Simulation summary

Mn5V4O12 in C2/c | r²SCAN+U | heat of formation -2.29 eV/atom
trigonal Li2MgO2 in P-3m1 | r²SCAN | heat of formation -2.36 eV/atom
InGeO3 in P-31m | HSEsol | heat of formation -1.69 eV/atom
orthorhombic V3C in C222_1 | r²SCAN | heat of formation -0.35 eV/atom
monoclinic Ta5W in C2/m | r²SCAN | heat of formation -0.04 eV/atom
rhombohedral As3O3S in R-3 | r²SCAN | heat of formation -0.63 eV/atom
AgSn3Se4 in Cmmm | r²SCAN+rVV10 | heat of formation -0.38 eV/atom
orthorhombic ScNiSn in Pnma | r²SCAN | heat of formation -0.65 eV/atom
orthorhombic BaCa2RhO5 in Immm | r²SCAN | heat of formation -2.45 eV/atom
VReO4 in C2/m | r²SCAN | heat of formation -2.16 eV/atom
tetragonal Ti2Cu3 in P4/nmm | r²SCAN+rVV10 | heat of formation -0.14 eV/atom; vs measured: formation enthalpy -46.8 kJ/mol (calorimetry)
tetragonal MgIrIn5 in P4/mmm | r²SCAN | heat of formation -0.14 eV/atom
orthorhombic PbHgS in Cmme | r²SCAN+rVV10 | heat of formation -0.40 eV/atom
RuZn in P4/nmm | r²SCAN | heat of formation -0.07 eV/atom
Fe15GaGe4 in P4/mmm | r²SCAN | heat of formation -0.09 eV/atom
rhombohedral GeSi7 in R3m | HSE | heat of formation 0.01 eV/atom
RbNbS3 in Cmc21 | r²SCAN | heat of formation -1.29 eV/atom
monoclinic Cu2HgGeTe2Se2 in C2 | HSE | heat of formation -0.29 eV/atom
hexagonal Sc5Rh3 in P6_3/mcm | r²SCAN | heat of formation -0.78 eV/atom
YCoC2 in Amm2 | r²SCAN | heat of formation -0.38 eV/atom
tetragonal Zr2TcIn in P4/mmm | r²SCAN | heat of formation -0.46 eV/atom
rhombohedral Al4C3 in R-3m | r²SCAN+rVV10 | heat of formation -0.23 eV/atom; vs measured: formation enthalpy -207.3 kJ/mol (298 K, solution calorimetry in hydrochloric acid)
monoclinic Fe4Ta2O9 in Cc | r²SCAN+U | heat of formation -2.29 eV/atom
orthorhombic InGa2N3 in Cmc2_1 | r²SCAN | heat of formation -0.44 eV/atom
cubic ZnPo in F-43m | HSE | heat of formation -0.40 eV/atom
hexagonal NbB2 | r²SCAN | heat of formation -0.76 eV/atom; vs measured: formation enthalpy -180 kJ/mol (give or take 0.016, one of five measurements, from −0.60 to −0.85 eV, at 298 K)
AcAl3 in P63/mmc | r²SCAN | heat of formation -0.41 eV/atom
orthorhombic TiTe5 in Cmcm | vdW-DF3-opt2 | heat of formation -0.35 eV/atom
tetragonal MgMo2O4 in I-4m2 | r²SCAN | heat of formation -2.10 eV/atom
rock-salt DyAs | r²SCAN | heat of formation -1.82 eV/atom; vs measured: formation enthalpy -78.1 kcal/mol, or -1.69 eV/atom (NaCl structure)
tetragonal Y4Cu2AuSb8 in I-42m | r²SCAN+rVV10 | heat of formation -0.75 eV/atom
schafarzikite-type MnSb2O4 | r²SCAN+U | heat of formation -1.67 eV/atom